First-principles data

Q: What does HSE03 give for Y3Co2Ga in P4/mmm?
A: The cell volume per atom is 21.5 Å³ per atom.

Q: What does GFN1-xTB (tight binding) give for Ge3Si5Sn2 in R3m (pressurized to 1 GPa)?
A: The cell volume per atom is 24.3 Å³ per atom.

Task: estimate the r2SCAN result for CaHg2 in C2/m (remark: doubtful).
Answer: cell volume per atom 25.2 Å³ per atom

Q: What does HSE06 give for Ta6Cr2FeCo3 intermetallic in Immm?
A: The cell volume per atom is 14.7 Å³ per atom.

Q: What does PET-MAD-S 1.6 (machine-learned potential) give for Ge3Si2C in I-4m2 (+0.5% biaxial strain in the (001) plane)?
A: The cell volume per atom is 18.1 Å³ per atom.

Experimentally, NaNbO2 (P63/mmc) has a volume of 11.01 Å³/atom (diffraction).
Task: estimate the LDA result for the sodium niobium oxide NaNbO2 in P63/mmc.
Answer: cell volume per atom 10.6 Å³ per atom

Q: What does MACE-MPA-0 (machine-learned potential) give for BaGeO3 in P212121?
A: The cell volume per atom is 17.8 Å³ per atom.

Task: estimate the r2SCAN result for Cd4Po2SSe in I-4.
Answer: cell volume per atom 32.2 Å³ per atom

Task: estimate the LDA result for the titanium molybdenum selenide TiMo2Se6 in P3m1 (under biaxial strain of -0.5% in the (0001) plane).
Answer: cell volume per atom 19.6 Å³ per atom

When NbPt2 (Immm) is measured, the volume is 15.60 Å³/atom (diffraction).
Task: estimate the LDA result for NbPt2 in I4/mmm.
Answer: cell volume per atom 15.6 Å³ per atom

Task: estimate the WC result for NbW5Mo2 intermetallic in I4/mmm.
Answer: cell volume per atom 16.0 Å³ per atom

Experiment gives unstrained AgInSe2 (I-42d) a volume of 27.00 Å³/atom (diffraction).
Task: estimate the LDA result for silver indium selenide (AgInSe2) in R-3m (+1.5% uniaxial strain parallel to [1-100]).
Answer: cell volume per atom 21.3 Å³ per atom

Task: estimate the GFN1-xTB (tight binding) result for the indium gallium phosphide InGa3P4 in P3m1.
Answer: cell volume per atom 23.2 Å³ per atom

Task: estimate the r2SCAN+SOC result for the scandium iridium boride ScIr3B2 in P6/mmm.
Answer: cell volume per atom 12.8 Å³ per atom

Task: estimate the HSE06 result for stannite Ag2CoS4Sn (under biaxial strain of +1.6% in the (100) plane).
Answer: cell volume per atom 23.2 Å³ per atom

Task: estimate the r2SCAN+rVV10 result for Cu2GaPSe4 in I-42m.
Answer: cell volume per atom 22.2 Å³ per atom

Task: estimate the MACE-MPA-0 (machine-learned potential) result for the barium titanium tantalum oxide Ba2TiTaO6 in Fm-3m.
Answer: cell volume per atom 13.8 Å³ per atom

Task: estimate the PBEsol result for Cd3Se2Te2Zn in Cmm2.
Answer: cell volume per atom 29.4 Å³ per atom

Task: estimate the HISS result for AsIn5P2Sb2 in R3m.
Answer: cell volume per atom 29.2 Å³ per atom

Task: estimate the vdW-DF2 result for the lithium tantalum niobium oxide Li4Ta3NbO12 in Im-3m.
Answer: cell volume per atom 12.9 Å³ per atom

Task: estimate the HSE06 result for NbIrRhPt intermetallic in Pmmm.
Answer: cell volume per atom 14.7 Å³ per atom

Task: estimate the HSE06 result for Br5Cl7Cs4Sn4 in Pm.
Answer: cell volume per atom 35.8 Å³ per atom

Q: What does OFR2 give for AuAlO2 in Pna21?
A: The cell volume per atom is 15.1 Å³ per atom.

Q: What does SG4 give for GeSi3 in R-3 (+1% uniaxial strain parallel to [0001])?
A: The cell volume per atom is 18.4 Å³ per atom.

Q: What does PBEsol give for Nb7Au in P4/mmm?
A: The cell volume per atom is 17.4 Å³ per atom.

Task: estimate the PBEsol result for Ca2BrF3 in Pn-3m.
Answer: cell volume per atom 18.1 Å³ per atom

Task: estimate the PBEsol result for TaHf2W3 intermetallic in P4/mmm.
Answer: cell volume per atom 17.4 Å³ per atom

Q: What does MACE-MPA-0 (machine-learned potential) give for Sc4SnC2Se in P-6m2?
A: The cell volume per atom is 17.4 Å³ per atom.

Experiment gives unstrained HgTe (F-43m) a volume of 33.50 Å³/atom (diffraction).
Q: What does B3PW91 give for zincblende mercury telluride (-0.5% uniaxial strain parallel to [110])?
A: The cell volume per atom is 35.8 Å³ per atom.

Q: What does r2SCAN+rVV10 give for the calcium zinc oxide Ca2ZnO3 in Immm?
A: The cell volume per atom is 12.7 Å³ per atom.

Task: estimate the MACE-MPA-0 (machine-learned potential) result for the sodium gold oxide Na3AuO in Pm-3m (under biaxial strain of +1% in the (001) plane).
Answer: cell volume per atom 20.8 Å³ per atom

Q: What does PET-OMat-S (machine-learned potential) give for As2Bi3GaIn4 in R3m?
A: The cell volume per atom is 34.6 Å³ per atom.